Simulation summary

compound & space group & case & observed & theory & calculated lowest direct bandgap [eV] \\
\hline
rhombohedral NaNbO$_3$ & R3c, rhombohedral & -0.75% uniaxial strain along [0001] & unstrained NaNbO3 (Pbcm): smallest direct gap = 4.45 eV (295 K, spectroscopic ellipsometry) & DFT-PBE & 2.837 \\